Calculated properties

Formula, Space group, Case, lab value, Method, Remark, Result
bcc molybdenum, -, -, "C44 = 109.2 GPa (single crystal, 273 K)", revTPSS, -, C44 118.3 GPa
cubic perovskite caesium tin chloride, -, -, "optical gap = 2.83 eV (at room temperature, by diffuse reflectance, on a powder)", PBE, -, calculated electronic band gap 1.0 eV
CGe₃Si₃Sn, Pmm2, -, -, GFN1-xTB (tight binding), -, N(E) within ~0.2 eV of EF 0.113 states/eV per atom
ordered CdS₀.₅Se₀.₅, P3m1, ε_biax = +0.75% in the (0001) plane, -, PBEsol, -, wavenumber of the lowest-lying optical phonon at the Brillouin zone centre (negative if imaginary) 37.13 cm^-1
CCr₂Mn₂, P4/mmm, -, -, vdW-DF, -, N(E) within ~0.2 eV of EF 1.208 states/eV per atom
MgCu2-type Zn₂Zr, -, -, volume = 16.86 Å³/atom (diffraction), PET-MAD-S 1.6 (machine-learned potential), -, volume 16 Å³ per atom
Al₂Nb₃W₃, Pmm2, -, -, PBE, -, N(E) within ~0.2 eV of EF 0.915 states/eV per atom
Br₄CaCd, P2/m, "ε_[001] = +3%, uniaxial", -, PBE+D3(BJ), -, unit cell dimension a 6.235 Å; unit-cell edge length b 4.068 Å; lattice constant c 7.283 Å; crystal density 4.244 g/cm^3; avg. NN distance rNN 2.830 Å; minimum first-shell distance around Ca 2.880 Å
CHfMoN, R3m, -, -, PET-MAD-S 1.6 (machine-learned potential), -, C44 153.5 GPa; polycrystalline Poisson's ratio ν (Hill average) 0.302; longitudinal acoustic velocity (polycrystalline average) 6.173 km s⁻¹; polycrystalline shear wave velocity 3.289 km s⁻¹; θD from elastic constants 490.8 K
Cu3TeS3Cl, R3m, +2% biaxial strain in the (0001) plane, -, PBEsol, -, E_strained − E_unstrained 4.749 meV atom⁻¹; average in-plane stress (σxx + σyy)/2 (tensile > 0) 2.069 GPa
Al₆Ni₃Rh₂Ru, Pmm2, -, -, AM05, -, N(E) within ~0.4 eV of EF 0.420 states/eV per atom
GaIn₃SSe₃, P3m1, at a pressure of 8 GPa, -, r2SCAN+rVV10, -, wavenumber of the lowest-lying optical phonon at the Brillouin zone centre (negative if imaginary) 35.02 cm^-1
Bi₂CaPd₄Zr, R-3m, -, -, PET-MAD-S 1.6 (machine-learned potential), -, C11 121.3 GPa; C12 76.68 GPa; C13 33.01 GPa; C33 61.26 GPa; C44 -0.19 GPa
rock-salt carborundum, -, -, -, optB86b-vdW, -, N(E) within ~0.2 eV of EF 0.146 states/eV per atom
FePb2TaO6, Pmma, -, -, PBEsol, not the ground state, volume 13 Å³ per atom
LiMn2O3, C2/c, -, -, PBEsol, not the ground state, net magnetic moment μ 1.3 μB/atom